DFT results

At the PET-OMat-S+D3(BJ) (machine-learned potential) level, a sheet of BN (boron nitride) (isotropic in-plane strain of +1.6%) shows a lowest zone-center optical phonon frequency (negative if imaginary) of 793.0 cm⁻¹.
At the PBEsol level, LiCuS (P6₃/mmc, #194) (under biaxial strain of +3% in the (0001) plane, other dimensions fixed) shows a m_h* (harmonic average over directions) of 0.221 m_e.
At the WC level, SnMoS₂Se₂ (P3m1, #156) (under biaxial strain of +1.6% in the (0001) plane, other dimensions fixed) shows an electronic density of states near the Fermi level (within about 0.2 eV) of 0.242 states/eV per atom.
When unstrained ZrSe3 (P21/m) is measured, the volume is 23.89 Å³/atom (diffraction). According to GFN1-xTB (tight binding), ZrSe₃ (zirconium triselenide) (P2₁/m, #11) (+1.5% uniaxial deformation along [100]) has an atomic volume of 22.2 Å³/atom.
When ZnS (P63mc) is measured, a = 3.81, c = 6.26 Å (α, 300 K) and the density is 4.09 g/cm³ (wurtzite 2H, X-ray density). At the PBE level, wurtzite zinc(II) sulfide (P6₃mc, #186) shows a lattice constant a of 3.845 angstrom, a cell parameter along the c axis of 6.305 angstrom, a crystallographic density D_x of 4.010 g/cc and a mean distance to the closest neighbouring atom of 2.357 angstrom.
At the PBE level, BaMnSb2 (I4/mmm) (+0.5% biaxial strain in the (001) plane) shows a total magnetic moment per atom of 0.00 Bohr magnetons per atom.
According to r2SCAN+rVV10, ordered GeSb₂Se₀.₅Te₃.₅ (Cm, #8) has an atomic volume of 30.5 Å³/atom.
At the r²SCAN level, Ti₂WSi₂Ge₄ (C2, #5) (+2.4% uniaxial deformation along [010]) shows a lattice constant a of 4.806 angstrom, a lattice constant b of 8.575 angstrom, a cell parameter along the c axis of 6.605 angstrom, a crystallographic density D_x of 7.642 g/cc, a mean distance to the closest neighbouring atom of 2.596 angstrom and a shortest W–X distance (X in the first shell) of 2.597 angstrom.
At the MACE-MPA-0 (machine-learned potential) level, NiPtS₂ (P3̄m1, #164) shows an elastic stiffness c11 of 104.5 GPa, an elastic stiffness c12 of 144.1 GPa, an elastic stiffness c13 of 95.72 GPa, an elastic stiffness c33 of 218.9 GPa and an elastic stiffness c44 of -26.72 GPa.
At the PET-OMAD-S (machine-learned potential) level, LaTiSi₂ (Pmn2₁, #31) ((001)-plane biaxial strain: +1%) shows an E(ε) − E(0) of 2.365 meV/atom and a half-trace of the in-plane stress tensor (compression negative) of 1.955 GPa.
At the PBE level, Zr₃Mn₃Bi₂ (R32, #155) shows a crystallographic density D_x of 8.945 g/cc, a mean distance to the closest neighbouring atom of 2.786 angstrom, a lattice constant a of 7.864 angstrom, a cell parameter along the c axis of 8.905 angstrom and an average nearest-neighbor distance at the 14-coordinate Mn site of 3.205 angstrom.
According to PET-OMAD-S (machine-learned potential), ordered Hg₀.₅Cd₀.₅S₀.₅Te₀.₅ (P3m1, #156) (-0.75% uniaxial deformation along [112̄0]) has an atomic volume of 29.4 Å³/atom.